Crystal; Symmetry; Case; Functional; Remark; Result; lab value
SrZn(CO3)2; R-3; -; DFT-r2SCAN; -; bulk modulus B 96 GPa; -
Co2PdPt3; P4/mmm; -; DFT-r2SCAN; -; "G 93 GPa; elastic modulus (E) 246 GPa"; -
Bi23Ge2SbO40; P1; -; r²SCANh; -; E_form -1.33 eV per atom; -
CaPtGa3; I4mm; -; DFT-r2SCAN; -; E_form -0.72 eV per atom; -
FeCd3In8Sn4As16; I-4m2; (114) surface; r²SCAN+rVV10; -; surface energy γ 0.72 J/m^2; -
Ga2AlN3; Imm2; -; G0W0 with spin-orbit coupling; -; calculated energy gap 4.23 eV; Ga2AlN3 (alloy, P63mc): band gap 4.09 eV (film, photoluminescence peak)
Fe31Pd32Cu; I4/mmm; -; DFT-r2SCAN; -; E_form -0.12 eV per atom; -
BaTi4O9; Pmmn; -; r²SCAN+rVV10; -; mean atomic volume 12.3 Å^3/atom; -
NaMgBO3; C2/c; -; DFT-HSE06; -; calculated energy gap 5.66 eV; -
Sm5Tl2; Ibam; -; DFT-r2SCAN; "4f moments left out; the magnetic order is undecided"; magnetic moment per atom 0.21 μB per atom; -
TaNb2O6; P21/c; -; DFT-r2SCAN; -; bulk modulus B 237 GPa; -
Cu2BeSnTe4; I-4; (100) surface; DFT-r2SCAN; -; surface energy γ 0.51 J/m^2; -